DFT results

[r2SCAN+D3(BJ)+SOC] trigonal Bi2Ti3HfP2 (space group P3m1), (11-20) slab, 9.2 Å slab: E_vac − E_F = 4.2 eV
[r²SCAN] orthorhombic Co2Y2Mg3 (space group Cmmm), (100) slab, 3.7 Å slab: E_vac − E_F = 3.3 eV
[r²SCAN] hexagonal NiMg2Si (space group P6_3/mmc), (10-10) slab, 7.1 Å slab: E_vac − E_F = 3.5 eV
[GGA-PBEsol] tetragonal lanthanum monoantimonide (space group P4/mmm), (110) slab, 8.8 Å slab: E_vac − E_F = 3.5 eV
[GGA-PBEsol] rhombohedral AlCuRu4Mo2 (space group R-3m), (11-20) slab, 8.5 Å slab: E_vac − E_F = 4.9 eV
[r2SCAN+rVV10] WReO6 (space group Amm2), sheet, 1 layer (remark: doubtful): E_vac − E_F = 5.9 eV
[GGA-PBEsol] tetragonal SnNi2Hf2 (space group P4_2/mnm), (100) slab, 14.0 Å slab: E_vac − E_F = 3.9 eV
[GGA-PBEsol] Au3In, (001) film, about 10 Å thick (remark: doubtful): E_vac − E_F = 4.8 eV
[r²SCAN] Pt3Pd7 (space group C2/m), (100) surface, 20.6 Å film: E_vac − E_F = 5.0 eV
[vdW-DF3-opt1] tetragonal Ag2Pt5Mg (space group I4/mmm), (100) slab, 7.9 Å slab: E_vac − E_F = 5.2 eV
[r²SCAN] Ra2SrPtO6 (space group Fm-3m), (110) surface, 12.1 Å film: E_vac − E_F = 4.4 eV
[HSE] orthorhombic CuAuBa2 (space group Amm2), (010) slab, 6.8 Å slab: E_vac − E_F = 2.9 eV
[r²SCAN] tetragonal IrTi2 (space group I4/mmm), (100) slab, 6.1 Å slab: E_vac − E_F = 3.7 eV
[HSE12s] trigonal Cu2Pt (space group P-3m1), (10-10) slab, 11.6 Å slab: E_vac − E_F = 4.8 eV
[HSE] tetragonal Cu4Ag (space group I4/mmm), (110) slab, 7.5 Å slab: E_vac − E_F = 4.3 eV
[HSE12s] orthorhombic NiPtFe4 (space group Pmmm), (110) slab, 6.2 Å slab: E_vac − E_F = 4.6 eV
[rMGGAC] AA-stacked graphite (carbon), sheet, 1L (remark: doubtful): E_vac − E_F = 4.3 eV [measured: C (graphene, P63/mmc): work function 4.6 eV (monolayer)]
[mTASK] orthorhombic Bi2Pd5Sr (space group Immm), (001) slab, 17.2 Å slab: E_vac − E_F = 3.9 eV
[r²SCAN] hexagonal NiIr3 (space group P-6m2), (11-20) slab, 4.0 Å slab: E_vac − E_F = 4.8 eV
[r²SCAN] HfPdZn2 (space group F-43m), (110) surface, 4.4 Å film: E_vac − E_F = 4.3 eV
[HSE] orthorhombic AlInAsSb (space group Pmmn), (100) slab, 22.5 Å slab: E_vac − E_F = 4.2 eV
[r²SCAN] rhombohedral NiCoRu2 (space group R-3m), (11-20) slab, 5.2 Å slab (remark: doubtful): E_vac − E_F = 4.4 eV
[r²SCAN] orthorhombic Al5AuPtLa (space group Imm2), (100) slab, 8.3 Å slab: E_vac − E_F = 4.3 eV
[mBEEF] tetragonal GaNiFeNb (space group I-4m2), (100) slab, 3.8 Å slab: E_vac − E_F = 4.0 eV
[r2SCAN+SOC] tetragonal ScY4S4 (space group I4/m), (100) slab, 8.4 Å slab: E_vac − E_F = 2.3 eV
[HSE] VRh (space group P4/mmm), (110) surface, 3.8 Å film: E_vac − E_F = 4.6 eV
[HSE] LaCaS2, (110) film, around 12 Å thick, {100} surface in the parent cubic setting: E_vac − E_F = 1.8 eV
[HSE] cubic CoMoVTi (space group F-43m), (110) slab, 4.2 Å slab: E_vac − E_F = 4.2 eV
[mTASK] Sc3HfPd4 (space group R-3m), (11-20) surface, 11.6 Å film: E_vac − E_F = 3.0 eV
[HSE] orthorhombic Ti5Sb (space group Cmmm), (010) slab, 19.5 Å slab: E_vac − E_F = 4.2 eV
[HSE] VWPd4 (space group P4/mmm), (101) surface, 10.6 Å film (remark: doubtful): E_vac − E_F = 4.5 eV
[HSE] Co2Pt (space group I4/mmm), (110) surface, 9.3 Å film: E_vac − E_F = 4.5 eV